First-principles data

Within r²SCAN, MgY2O4 (I4/mmm) (on the lattice of MgLa2O4) is found to have a mean distance to the nearest neighbour of 2.108 Å and a mean distance from the Y site to its 9 nearest neighbours of 2.651 Å.
ScLiNa2F6 (Fm-3m) was studied in GGA-PBE (remark: doubtful: it includes the strain energy of another functional's geometry), where its energy of formation equals -3.2 eV/atom.
Within CHGNet 0.3.0 (machine-learned potential), MoVN2 (P-3m1) (ε_biax = +3% in the (0001) plane) is found to have a volume of 10 Å³/atom.
Within rev-vdW-DF2, SnTi3S8 (P-4m2) is found to have a volume of 19 Å³/atom.
Within MACE-MPA-0 (machine-learned potential), Sn2SO5 (C2/m) is found to have a lowest optical phonon at the zone centre (negative if imaginary) of 22.38 cm⁻¹.
HfZrCl4F4 (P2) was studied in SevenNet-l3i5+D3(BJ) (machine-learned potential), where its volume equals 22 Å³/atom.
Zn6S5Se (P3m1) was studied in r²SCAN, where its energy of formation equals -1.0 eV/atom.
PdSb2 (Pa-3) was studied in PET-OMAD-S (machine-learned potential), where its energy of formation equals -0.4 eV/atom.
MgFBr (P63/mmc) (uniaxially strained by -1.2% along [1-100]) was studied in optB88-vdW, where its mean electron mass equals 0.38 m_e.
Within GGA-PBEsol, MoSiC2 (P-4m2) is found to have a volume of 12 Å³/atom.
Within LAK, ordered Ge0.625Si0.375 (R3m) (uniaxially strained by +2.25% along [0001]) is found to have a mean electron mass of 0.17 m_e.
Within GGA-PBEsol, TiSiN2O (Cc) (external pressure of 8 GPa) is found to have a computed band gap of 2.7 eV.
ordered Sn0.1Si0.4Ge0.5 (I-4m2) was studied in r2SCAN+rVV10, where its computed band gap equals 0.4 eV.
Within LDA, TaNb3Co8 (P-4m2) is found to have a lattice constant a of 4.659 Å, a lattice constant c of 6.587 Å, a density of 10.82 g/cm³, a mean distance to the nearest neighbour of 2.458 Å, a shortest distance from Ta to its first shell of neighbours of 2.726 Å and a longest distance from Ta to its first shell of neighbours of 2.859 Å.
Zr2PbSrO6 (P4/mmm) was studied in SCAN (remark: doubtful), where its hole mass (harmonic mean over directions) equals 1.502 m_e.
Within LDA, diamond cubic tin is found to have a volume of 34 Å³/atom. Experiment gives it a volume of 34.19 Å³/atom (diffraction).
GeS (R3m) (+1% uniaxial strain along [0001]) was studied in GGA-PBEsol, where its volume equals 19 Å³/atom. Experiment gives unstrained GeS (Pnma) a volume of 20.54 Å³/atom (diffraction).
Within GGA-PBEsol, ordered PbZr0.5Ti0.5O3 (P4mm) is found to have a computed band gap of 1.7 eV.
Within RPBE, Mn3Ge (Pm-3m) is found to have a density of states within about 0.2 eV of the Fermi level of 1.311 states/eV per atom, a spin polarisation near the Fermi level of -6.65 % and a largest spin moment on one atom of 2.049 μB. In experiments on Mn3Ge (hexagonal, P63/mmc), the ordered moment is 2 μB (for Mn, neutron diffraction).
alpha-Al2S3 (P61) (+2% biaxial strain in the (0001) plane, other dimensions held) was studied in GGA-PBE, where its static permittivity equals 8.
stishovite (silica) was studied in MACE-MPA-0 (machine-learned potential), where its elastic constant C44 equals 226.6 GPa, its Poisson's ratio (Hill average) equals 0.210, its longitudinal speed of sound in a polycrystal equals 11.60 km/s, its transverse speed of sound in a polycrystal equals 7.029 km/s and its elastic Debye temperature equals 1151 K. In the lab, it shows a C44 of 252 GPa (stishovite (rutile structure), 298 K), a Poisson's ratio of 0.204 (ultrasonic sound velocities), a longitudinal speed of sound of 11.7 km/s (stishovite, 298 K, isotropic average from elastic moduli), a transverse speed of sound of 7.16 km/s (stishovite, 300 K) and a Debye temperature of 1217 K (stishovite, 298 K, from elastic constants, from room-temperature elastic moduli).
Within PET-OMat-S (machine-learned potential), BaLi2RbSe4 (I4mm) is found to have an energy of formation of -1.2 eV/atom.
CrGa4 (C2/m) (-1% biaxial strain in the (001) plane) was studied in GGA-PBE, where its longest distance from Cr to its first shell of neighbours equals 3.005 Å and its strain normal to the (001) plane equals 0.777 %.
Within GGA-PBE, titanium dioxide-II is found to have a volume of 10 Å³/atom. Experiment gives TiO2 (P42/mnm) a volume of 10.39 Å³/atom (diffraction).
ordered Ag3Sn0.5Ge0.5 (Pmm2) was studied in GGA-PBE, where its density equals 9.330 g/cm³, its mean distance to the nearest neighbour equals 2.926 Å, its lattice constant a equals 4.831 Å, its lattice constant b equals 6.045 Å, its lattice constant c equals 5.111 Å and its mean distance from the Ag site to its 12 nearest neighbours equals 2.977 Å.
Ti3Fe2Ge (Fd-3m) was studied in GGA-PBE, where its lattice constant a equals 11.05 Å.
Within GGA-PBE, Cu3In5 (Pm) is found to have a density of states within about 0.2 eV of the Fermi level of 0.346 states/eV per atom.
Within PBEsol+U, ordered Mg0.75Zn0.25O (Pm-3m) (ε_biax = -1% in the (001) plane) is found to have a computed smallest direct gap of 3.212 eV.
Al6WTi (C2/m) (uniaxially strained by +3% along [010]) was studied in GGA-PBEsol, where its density of states within about 0.2 eV of the Fermi level equals 0.373 states/eV per atom, its energy relative to the unstrained cell equals 7.775 meV/atom and its uniaxial stress, positive in tension equals 5.302 GPa.
A nanosheet of cadmium iodide was studied in PET-MAD-S 1.6 (machine-learned potential) (remark: without LO-TO splitting), where its top optical phonon equals 145 cm-1.
Within GGA-PBE, a nanosheet of NbLuSe4 (uniaxial strain of +0.75% in the sheet plane, transverse to the shortest primitive vector) is found to have a work function of 5.7 eV.
Within r2SCAN+SOC, ordered InSb0.6As0.4 (I-4m2) (ε_biax = -2.25% in the (001) plane) (remark: doubtful) is found to have an energy relative to the unstrained cell of 7.320 meV/atom.